r2SCAN gives ordered Ga<sub>0.5</sub>Al<sub>0.5</sub>P in R-3m, no. 166 (+3% (0001) biaxial strain) an energy relative to the unstrained cell of 20.53 meV/atom and a mean in-plane stress, positive in tension of 5.077 GPa.

Measurements on ZnS (phase not stated) find a refractive index of 2.36 (Ag-activated scintillator). Measurements on ZnS (wurtzite, P63mc) find a size of the birefringence of 0.02. Measurements on ZnS (zincblende, F-43m) find an electronic permittivity of 5.14. r2SCAN+D4 predicts that 8H-ZnS in P63mc has a mean electronic relative permittivity of 5.419, a long-wavelength refractive index (mean over directions) of 2.328 and a birefringence (extraordinary less ordinary index) of 0.006.

HSE06 gives Zn2Ge2P3Sb in C2 (on the lattice of Zn2Ge2P3As) a calculated smallest direct gap of 1.467 eV.

GAM predicts that Sc6N3SO2 in C2/m has a density of states within about 0.4 eV of the Fermi level of 0.305 states/eV per atom and an energy of mixing from Sc2NO and Sc2NS in the R-3m structure of 63.88 meV/atom.

rMS-RPBEl predicts that SrPdSn<sub>3</sub> in Fmm2, no. 42 has a calculated band gap of 0.00 eV.

WC predicts that La2AgAu in R-3m (remark: without LO-TO splitting) has a top optical phonon of 124 cm⁻¹.

When GaSb (F-43m) is measured, the highest zone-centre phonon is 226 cm⁻¹ (by Raman scattering, on a bulk sample). vdW-DF2 predicts that zinc-blende gallium antimonide (remark: without LO-TO splitting) has a top optical phonon of 184 cm⁻¹.

HSE03 gives SrCu<sub>2</sub>In<sub>5</sub> in C2/m, no. 12 a density of states within about 0.2 eV of the Fermi level of 0.284 states/eV per atom.

HSE06+D3(BJ) gives WSTe in R3m, no. 160 (4.5 GPa) a calculated smallest direct gap of 1.989 eV.

MACE-MPA-0+D3(BJ) (machine-learned potential) gives Ca<sub>2</sub>ScBiO<sub>6</sub> in R-3, no. 148 an energy of formation of -2.68 eV per atom.

r2SCAN predicts that ordered Mg<sub>0.25</sub>Zn<sub>0.75</sub>Te in P3m1, no. 156 has a lattice constant a of 4.367 Å, a lattice constant c of 14.46 Å, a density of 5.083 g/cm³ and a mean distance to the nearest neighbour of 2.666 Å.

As measured, SiO2 (P3221) has a volume of 12.57 Å³/atom (diffraction). Tersoff (force field) gives beta-cristobalite silica in I-42d, no. 122 a volume of 15.9 Å³ per atom.